Simulation summary

InGa3AlSb5 in Imm2
functional: MACE-MPA-0 (machine-learned potential)
formation energy: -0.1 eV per atom

In3GaS4 in P3m1, in the unit cell of In3GaSe4
functional: LDA (VWN)
calculated smallest direct gap: 0.285 eV

TeMoO6 in P4/mmm
functional: PET-MAD-S 1.6 (machine-learned potential)
volume: 14 Å³ per atom

LiNbO3-type ZnSnO3 in R3c
functional: r2SCAN
hole mass (harmonic mean over directions): 2.283 m_e

RbAgS in P4/nmm
functional: PBEsol
density: 5.095 g/cm³
mean distance to the nearest neighbour: 2.874 Å
lattice constant a: 4.365 Å
lattice constant c: 7.711 Å
mean distance from the Ag site to its 4 nearest neighbours: 2.671 Å

K2ZrWSe6 in P4/mmm
functional: PBEsol
formation energy: -0.7 eV per atom

Ga3InN4 in C2/m
functional: r2SCAN
calculated smallest direct gap: 1.352 eV
experiment: Ga3InN4 (alloy, P63mc): band gap 2.55 eV (film, 105 nm, 295 K, optical transmission)

2H-YCuO2, pressurized to 12 GPa
functional: PBEsol
mean electron effective mass: 0.75 electron masses

LiAgSe in F-43m
functional: MACE-MPA-0 (machine-learned potential)
longitudinal speed of sound in a polycrystal: 3.480 km/s
transverse speed of sound in a polycrystal: 1.676 km/s
elastic Debye temperature: 204.1 K

AgGaSSe, sheet
functional: PBEsol+D3(BJ)
calculated band gap: 0.0 eV

TiCoSi in Pnma, +3% uniaxial deformation along [010]
functional: PET-MAD-S 1.6 (machine-learned potential)
energy relative to the unstrained cell: 5.878 meV/atom
uniaxial stress, positive in tension: 5.145 GPa

cubic potassium tin iodide
functional: PBEsol
volume: 46 Å³ per atom

Sn5Se4Te in C2/m, in the unit cell of Pb5Se4Te
functional: PBEsol
mean distance to the nearest neighbour: 3.016 Å
mean distance from the Sn site to its 6 nearest neighbours: 3.082 Å

nickel
functional: LDA (VWN)
net magnetic moment: 0.6 μB per atom
experiment: saturation moment per atom 0.616 μB

Sc2InGaSe6 in R3
functional: rVV10
remark: doubtful: the gap is so narrow that the bands may be inverted
hole mass (harmonic mean over directions): 0.673 m_e

NbAl2 in I4/mmm, pressurized to 9 GPa
functional: PBE
lowest optical phonon at the zone centre (negative if imaginary): 238.1 cm⁻¹